Compound; Symmetry; System; expt.; Functional; Remark; Result
FeCo3; R-3m; (11-20) surface, 6.2 Å film; -; HSE06 hybrid DFT; -; calculated band gap E_g 0.00 eV
Ca3Ag2F8; P2/m; -; -; SevenNet-0 (machine-learned potential); -; lowest ω_opt(Γ) (< 0 if imaginary) 27.80 cm^-1
tetragonal Cu4ZrS4(001) slab; I-42m; 16.0-Å-thick slab; -; HSE06 hybrid DFT; -; valence band maximum below the vacuum level 6.64 eV
MoO3-II; -; point defect Bi_Mo, 12.5% Bi-doped; -; rVV10; doubtful: differences from other cells or methods may come from unequal k-meshes, smearings or other settings; maximum site-projected spin moment 0.772 μ_B
Fe5Pt2PdNi2; P4/mmm; (110) surface, 3.7 Å film; -; r2SCAN meta-GGA; doubtful: it includes the strain energy of another functional's geometry; surface energy γ 2.18 J m-2
rhombohedral YAgAl4Ge2(10-10) slab; R-3m; 3.6-Å-thick slab; -; r2SCAN meta-GGA; -; workfunction 4.32 eV
trigonal MgIn6Sn2; P-3m1; -; -; DFT (PBEsol); doubtful; density of electronic states g(E) within roughly 0.2 eV on either side of the Fermi level 0.407 states/eV per atom
tetragonal Ti2CrCo; P4/mmm; -; -; DFT (PBEsol); -; Debye temperature from elastic constants 471.8 K
monoclinic ordered Ga0.4Al0.6Sb0.8P0.2; Cm; -; -; PBEsol+D3(BJ); doubtful: it includes the strain energy of another functional's geometry; formation energy from the elements -0.10 eV atom⁻¹
monoclinic Ta2RuSi2(001) slab; C2/m; 7.9-Å-thick slab; -; DFT-LDA; -; workfunction 4.57 eV
orthorhombic PbI2; Cmc21; -; PbI2 (P-3m1): density = 6.16 g/cm³ (specific gravity); r2SCAN+rVV10; -; "cell parameter a 4.559 Å; lattice constant b 7.897 Å; length of lattice vector c 14.14 Å; ρ_calc 6.017 g/cm³; mean NN distance 3.235 Å; mean nearest-neighbour (NN) distance of iodine for a coordination number of 3 3.235 Å"
rhombohedral Sc4PtAu2Zn(11-20) slab; R-3m; 11.7-Å-thick slab; -; r2SCAN meta-GGA; -; surface energy γ 1.28 J m-2
monoclinic InHBr(001) slab; C2/m; 13.4-Å-thick slab; -; r2SCAN meta-GGA; -; valence band maximum below the vacuum level 5.53 eV
orthorhombic Ca2C3; Pnnm; -; Ca2C3 (monoclinic C2/m): bulk modulus = 84 GPa (synchrotron powder XRD on decompression); r2SCAN meta-GGA; -; incompressibility 66 GPa
hexagonal BaO(10-10) slab; P63/mmc; 11.7-Å-thick slab; BaO (Fm-3m): ionisation energy = 5 eV (photoemission threshold); r2SCAN+D3(BJ)-ATM; -; valence band maximum below the vacuum level 2.89 eV
monoclinic Hf2ZrTaS8; P2/m; point defect V_S[0] (site 4 of 4), 24-atom cell, chemical potentials of the pure elements; -; MACE-MPA-0 (machine-learned potential); doubtful: it includes the strain energy of another functional's geometry; formation energy 2.85 eV
In4Al3Sb7; Cm; neutral Al vacancy (site 3 of 3), 42-atom cell; -; HSE06 hybrid DFT; -; calculated HOMO-LUMO gap 0.000 eV
YbVO4; I41/amd; -; band gap = 3.79 eV (optical absorption); MS-PBEl; "4f levels left out; 4f moments left out"; calculated smallest valence-to-conduction band gap at the same k-point 3.266 eV
tetragonal TaAl(101) slab; I41/amd; 10.7-Å-thick slab; -; HSE06 hybrid DFT; doubtful: it includes the strain energy of another functional's geometry; surface energy γ 2.20 J m-2
monoclinic Ag2CuAl; P2/m; point defect V_Al[0], calculated in a cell of 32 atoms; -; r2SCAN meta-GGA; -; "average displacement of first-nearest-neighbor atoms away from the defect site -0.001 Å; greatest distance moved by any host atom 0.180 Å"
orthorhombic Ta3Ir2PdGaAl2; Amm2; -; -; r2SCAN meta-GGA; -; "cell parameter a 2.910 Å; lattice constant b 12.92 Å; length of lattice vector c 7.479 Å; ρ_calc 13.67 g/cm³; mean NN distance 2.663 Å; mean nearest-neighbour (NN) distance of aluminum for a coordination number of 12 2.826 Å"
monoclinic Ta2VO6; C2/m; -; -; AK13; doubtful; directionally averaged hole effective mass (harmonic mean) 7.490 m_e
trigonal H2Cd2O3; P-3m1; isolated sheet, 2-layer; -; HSE06+D3; -; energy of cleavage 0.42 J m-2
FeCoPdNi; P4mm; -; -; PET-OMat-S (machine-learned potential); -; lowest ω_opt(Γ) (< 0 if imaginary) 112.0 cm^-1
cubic Ni3CuO; Pm-3m; point defect Ni_Cu[0], calculated in a cell of 40 atoms; -; r2SCAN meta-GGA; -; "density of electronic states g(E) within roughly 0.4 eV on either side of the Fermi level 0.915 states/eV per atom; spin polarization ratio near the Fermi energy -32.54 %; maximum site-projected spin moment 1.113 μ_B"
monoclinic Sr2FeTaO6(010) slab; P21/c; 11.2-Å-thick slab; -; DFT (PBEsol); not the ground state; maximum site-projected spin moment 3.805 μ_B
monoclinic CdSbP; C2; -; -; PET-OMAD-S (machine-learned potential); -; lowest ω_opt(Γ) (< 0 if imaginary) 46.36 cm^-1
HfPtPd2; -; (100) film, about 10 Å thick ({110} on the underlying tetragonal axes); -; DFT-LDA; -; density of electronic states g(E) within roughly 0.2 eV on either side of the Fermi level 0.381 states/eV per atom
trigonal ordered In2.5Al0.5N2As; P3m1; point defect Sn_In (site 1 of 5), on 1 of 15 sublattice sites; -; r2SCAN meta-GGA; -; energy of substitution 0.60 eV
monoclinic ordered HfS0.25Se1.75; Pm; point defect Hf_i[0], 24-atom cell, chemical potentials of the pure elements; -; DFT-LDA; doubtful: it includes the strain energy of another functional's geometry; formation energy -1.73 eV
CaCu2O3; Pmmn; -; -; r2SCAN meta-GGA; -; density of electronic states g(E) within roughly 0.4 eV on either side of the Fermi level 0.300 states/eV per atom
orthorhombic Zr2TiGeO8(010) slab; Imm2; 9.9-Å-thick slab; -; DFT-LDA; -; valence band maximum below the vacuum level 7.43 eV